Calculated properties

HSE06 predicts that cubic double perovskite Ba2LuBiO6 has a calculated smallest direct gap of 3.599 eV and an energy relative to the R-3 structure of 5.01 meV/atom.
HSE06 gives Sn5C4O [Immm] a formation energy of 0.89 eV per atom.
PBEsol predicts that ordered Rb1.5KLi0.5Sb [R-3m] has an electron effective mass of 0.13 electron masses.
LDA predicts that Sc2RePt3Si4 [P-4m2] has a calculated band gap of 0.00 eV.
HSE06 gives ordered LaScHf0.5Zr0.5Pt2 [C222] a volume of 23.0 Å³ per atom.
PBEsol predicts that PuSb [P63/mmc] (remark: without LO-TO splitting) has a highest zone-center phonon of 132 cm⁻¹.
vdW-DF gives Cd7STe6 [R3m] (+1% biaxial strain in the (0001) plane) a calculated band gap of 0.50 eV.
rVV10 predicts that C16H10HgN4S4 [C2] (remark: doubtful: the cell isn't fully relaxed) has a volume of 12.3 Å³ per atom. Measurements on it find a volume of 12.51 Å³/atom (105 K, diffraction).